## Mn5SiB2 [I4/mcm]
r²SCAN results
computed bandgap energy: 0.00 eV
measured: band gap 0 eV (metallic, no gap)

## triclinic Ag2VO2(AsO4) [P-1]
GW (G0W0@r²SCAN) results
computed bandgap energy: 3.14 eV

## NaEuBO3 [P63/m]
r²SCAN results
mass per unit volume: 5.22 g/cm^3
energy relative to competing phases: 74 meV/atom
cohesive energy E_c: 5.64 eV atom⁻¹

## monoclinic KCuMnF6 [P2/m]
r²SCAN results
formation energy: -2.58 eV atom⁻¹

## cubic Tl2SiF6 (thallium fluorosilicate) [Fm-3m]
r²SCAN results
optical permittivity ε_opt: 2.61

## rhombohedral CrBO3 (chromium orthoborate) [R-3c], j: 0.35, double counting: following, kelvin: 600
PBEsol+DMFT at 600 K with J = 0.35 eV results
proportion of states on the magnetic ions at the poorer edge of the DMFT band gap, defined as 0 if the gap is absent or set by a broad band: 88 %

## orthorhombic YPd2Si [Pnma]
r²SCAN results
magnetic moment per atom: 0.00 μB per atom

## orthorhombic MnOCl2 [Immm]
r²SCAN+rVV10 results
mean atomic volume: 17.0 Å³ per atom

## tetragonal BiNp2O2 [I4/mmm]
GGA-PBE results
computed bandgap energy: 0.00 eV

## CaMgPd [Pnma]
r²SCAN results
magnetic moment per atom: 0.00 μB per atom

## orthorhombic TiAl (titanium monoaluminide) [Pmma]
r²SCAN results
mean atomic volume: 16.1 Å³ per atom

## tetragonal CsLi4Cl5 [I-4]
r²SCAN+rVV10 results
magnetic moment per atom: 0.00 μB per atom

## Sr2MnGaO5 [Ima2]
r²SCAN+U results
formation energy: -2.65 eV atom⁻¹

## CsNbCl3 [P-6m2]
r²SCAN+rVV10 results
magnetic moment per atom: 0.00 μB per atom

## hexagonal TiTa4As3P2 [P63/mmc], spin-restricted
r²SCAN results
mean atomic volume: 16.7 Å³ per atom

## tetragonal Co2Ni3Ga6 [P4/mmm]
r²SCAN results
mass per unit volume: 8.49 g/cm^3
cohesive energy E_c: 3.97 eV atom⁻¹
N(E_F): 0.298 per eV per atom

## orthorhombic Mn4Pt5Ga [Amm2]
GGA-PBE results
mass per unit volume: 14.25 g/cm^3
energy relative to competing phases: 128 meV/atom
cohesive energy E_c: 4.97 eV atom⁻¹
N(E_F): 0.47 per eV per atom

## monoclinic Cs2C3O7 [P21]
r²SCAN results
mass per unit volume: 3.04 g/cm^3
cohesive energy E_c: 5.31 eV atom⁻¹

## alpha-caesium chloride
r²SCAN results
mass per unit volume: 3.94 g/cm^3
energy relative to competing phases: -324 meV/atom
cohesive energy E_c: 3.24 eV atom⁻¹
measured: density 4 g/cm³, cohesive energy 151.3 kcal/mol

## trigonal Ti4Ta5C8O2 [P-3m1]
r²SCAN+rVV10 results
computed bandgap energy: 0.00 eV

## hexagonal LiPt2Cu [P63/mmc]
r²SCAN results
formation energy: -0.39 eV atom⁻¹

## AgZr3Te6 [R-3]
r²SCAN+rVV10 results
magnetic moment per atom: 0.00 μB per atom

## orthorhombic CsNaGa2Te4 [C222]
HSEsol results
magnetic moment per atom: 0.00 μB per atom

## tetragonal CuB2O4 (copper(II) metaborate) [I-42d]
r²SCAN results
mean atomic volume: 8.8 Å³ per atom
measured: volume 8.90 Å³/atom (diffraction)